DFT results

W2Se3Te, 2D sheet, +3% uniaxial strain in its plane, at right angles to a shortest lattice vector, other dimensions held; HSE06@PBE; theoretical lowest direct bandgap 1.899 eV
SrSi2-type barium disilicide; HSE06+D3(BJ); theoretical lowest direct bandgap 0.385 eV; vs experiment: BaSi2 (Pnma): smallest direct gap 1.39 eV (film, 500 nm, 295 K, direct absorption edge from photocurrent spectrum)
MgCdSn2O4 in #6; DFT (PBEsol); theoretical lowest direct bandgap 1.040 eV
willemite-II silicon nitride, -2% uniaxial strain along [111]; HSE06@PBE; theoretical lowest direct bandgap 5.565 eV; vs experiment: unstrained Si3N4 (cubic spinel, Fd-3m): band gap 4.8 eV (powder, soft X-ray absorption and emission spectroscopy)
anatase HfO2 in I41/amd, at 9 GPa; GW (G₀W₀@PBE); theoretical lowest direct bandgap 6.676 eV; vs experiment: HfO2 (phase not stated) at ambient pressure: smallest direct gap 5.9 eV
CsO3Cl in #31, +4.5% biaxial strain in the (100) plane, other dimensions held; HSE06@PBE; theoretical lowest direct bandgap 7.057 eV
SnZn2Se2Te in #156; DFT (PBEsol); theoretical lowest direct bandgap 0.518 eV
cubic perovskite strontium zirconium oxide; GW (G₀W₀@PBE); theoretical lowest direct bandgap 5.250 eV
α-aluminum orthophosphate, at 5 GPa; RPBE; theoretical lowest direct bandgap 6.151 eV
LaScBiAlO6 in #146, -3.6% uniaxial strain along [1-100]; GW (G₀W₀@PBE); theoretical lowest direct bandgap 3.869 eV
HfSSe, sheet; DFT (PBE); theoretical lowest direct bandgap 1.629 eV
CdZn5O6 in #156; DFT-LDA (remark: doubtful: the gap is so narrow that the bands may be crossed or inverted); theoretical lowest direct bandgap 0.144 eV